{"formula": "Hf2S3Se", "case": "2D slab", "xc": "r²SCAN", "valence band maximum below the vacuum level [eV]": 6.38}
{"formula": "tetragonal PbSn4Te5", "sg": "I4/mmm", "case": "+3% biaxial strain in the (100) plane", "xc": "rSCAN", "cell volume per atom [Å³ per atom]": 34.3}
{"formula": "monoclinic KLiH2Te2", "sg": "Pm", "case": "-0.8% uniaxial strain along [001]", "xc": "GGA-PBE", "distance from lithium to the furthest atom in its first coordination sphere [Å]": 2.468, "avg. transverse strain εT [%]": 0.164}
{"formula": "rock-salt calcium monotelluride", "xc": "HSE", "computed bandgap energy [eV]": 2.41, "experiment": "optical gap 4.1 eV"}
{"formula": "trigonal TaHf3Se2Te6", "sg": "P3m1", "xc": "rev-vdW-DF2", "electronic density of states near the Fermi level (within about 0.4 eV) [states/eV per atom]": 0.494}
{"formula": "monoclinic GaAl3PAs3", "sg": "Cm", "case": "+0.8% uniaxial strain along [010]", "xc": "PBE0@PBE", "computed bandgap energy [eV]": 2.73}
{"formula": "cubic VZn3", "sg": "Pm-3m", "xc": "WC", "cell volume per atom [Å³ per atom]": 13.4, "experiment": "volume 14.24 Å³/atom (diffraction)"}
{"formula": "MoReSe4", "sg": "P-6m2", "xc": "DFT-LDA", "remark": "doubtful", "cell volume per atom [Å³ per atom]": 19.0}
{"formula": "tetragonal arsenic(V) fluoride", "sg": "I4/m", "case": "+1.6% biaxial strain in the (001) plane", "xc": "PBE+D3(BJ)", "remark": "doubtful", "lattice parameter along the a axis [Å]": 6.639}
{"formula": "rock-salt zinc monoxide", "case": "+3% shear strain between [110] and [001]", "xc": "rigid-ion Morse (force field)", "strain energy per atom [meV atom⁻¹]": 3.143, "tangential stress [GPa]": 3.708}
{"formula": "WSSe", "case": "sheet, -1% biaxial strain in its plane", "xc": "WC", "computed minimum direct band gap [eV]": 1.836}
{"formula": "tetragonal Sr2ScNbO6", "sg": "P4/mmm", "xc": "GGA-PBEsol", "ΔEf [eV/atom]": -3.19}
{"formula": "trigonal Ge4PbC3", "sg": "P3m1", "case": "on the lattice of Ge4SnC3", "xc": "r²SCAN", "electronic density of states near the Fermi level (within about 0.2 eV) [states/eV per atom]": 0.200}
{"formula": "tetragonal AgS", "sg": "I41/acd", "xc": "PET-OMat-S (machine-learned potential)", "cell volume per atom [Å³ per atom]": 20.1}
{"formula": "monoclinic hafnium zirconate", "sg": "P21/c", "case": "+1.12% shear strain between [001] and [010]", "xc": "DFT-LDA", "directional harmonic mean hole mass ⟨1/mh*⟩⁻¹ [mₑ]": 1.918, "strain energy per atom [meV atom⁻¹]": 0.886, "tangential stress [GPa]": 2.053}
{"formula": "rhombohedral Na2BiSbO6", "sg": "R3", "case": "+1% biaxial strain in the (0001) plane", "xc": "r²SCAN", "computed bandgap energy [eV]": 1.98}
{"formula": "orthorhombic NbWMo2Ge8", "sg": "Pmmm", "xc": "MACE-MPA-0 (machine-learned potential)", "cell volume per atom [Å³ per atom]": 15.8}
{"formula": "La3Pb", "sg": "Pm-3m", "xc": "GGA-PBEsol", "remark": "doubtful", "Fermi-surface average of vF [10⁵ m/s]": 3.133}
{"formula": "monoclinic Ti4NbN5", "sg": "C2/m", "case": "-1% biaxial strain in the (010) plane", "xc": "GFN1-xTB (tight binding)", "strain energy per atom [meV atom⁻¹]": 2.115, "average in-plane normal stress (+ tensile, − compressive) [GPa]": -4.490}
{"formula": "Sc3AlN4", "sg": "Pm-3m", "xc": "GW (G0W0 from PBE)", "computed minimum direct band gap [eV]": 1.334}
{"formula": "monoclinic SnPtS4", "sg": "P2/m", "case": "-0.75% biaxial strain in the (001) plane", "xc": "HSE06@PBE", "computed minimum direct band gap [eV]": 1.646}
{"formula": "trigonal TaCrN2", "sg": "P-3m1", "xc": "SevenNet-l3i5 (machine-learned potential)", "Hill-averaged shear modulus GH [GPa]": 133.6, "Young's modulus (Voigt–Reuss–Hill average) [GPa]": 339.5, "C11 [GPa]": 427.9, "C12 [GPa]": 170.6, "C13 [GPa]": 141.3, "C33 [GPa]": 456.9}
{"formula": "monoclinic Cs4Cr2S5", "sg": "Cm", "xc": "PET-OMat-S (machine-learned potential)", "ΔEf [eV/atom]": -0.86}
{"formula": "rhombohedral LaBiGa2O6", "sg": "R3", "xc": "BLYP", "softest optical mode frequency at q = 0 (negative if unstable) [1/cm]": 104.0}
{"formula": "monoclinic Zn2GeP2I2", "sg": "C2", "xc": "HSE06@PBE", "computed minimum direct band gap [eV]": 1.583}
{"formula": "Co3IrSi8", "sg": "C2/m", "xc": "GGA-PBEsol", "volumetric mass density [g/cm^3]": 6.254, "mean distance to the closest neighbouring atom [Å]": 2.303, "lattice parameter along the a axis [Å]": 12.64, "b-axis length [Å]": 3.795, "c-axis length [Å]": 6.650, "lattice parameter β (conventional cell) [degrees]": 98.78}
{"formula": "monoclinic NbMo3S7Se", "sg": "Pm", "xc": "DFT-LDA", "electronic density of states near the Fermi level (within about 0.4 eV) [states/eV per atom]": 0.300}
{"formula": "GeHf5N8", "sg": "Pm", "xc": "PET-OMat-S+D3(BJ) (machine-learned potential)", "remark": "without LO-TO splitting", "maximum zone-center phonon frequency (no LO-TO splitting) [1/cm]": 873}
{"formula": "monoclinic Si4GeCSn2", "sg": "Cm", "case": "-0.75% biaxial strain in the (001) plane", "xc": "GGA-PBEsol", "computed bandgap energy [eV]": 0.00}
{"formula": "trigonal PbCd5Se6", "sg": "P3m1", "xc": "HSE06@PBE", "computed bandgap energy [eV]": 1.38}
{"formula": "cubic Na3OCl", "sg": "Pm-3m", "case": "+1% biaxial strain in the (111) plane", "xc": "TASK", "directional harmonic mean hole mass ⟨1/mh*⟩⁻¹ [mₑ]": 3.318}
{"formula": "stannite-type copper iron tin selenide", "case": "+1.5% biaxial strain in the (001) plane, other dimensions held", "xc": "SevenNet-l3i5 (machine-learned potential)", "strain energy per atom [meV atom⁻¹]": 3.981, "average in-plane normal stress (+ tensile, − compressive) [GPa]": 1.749}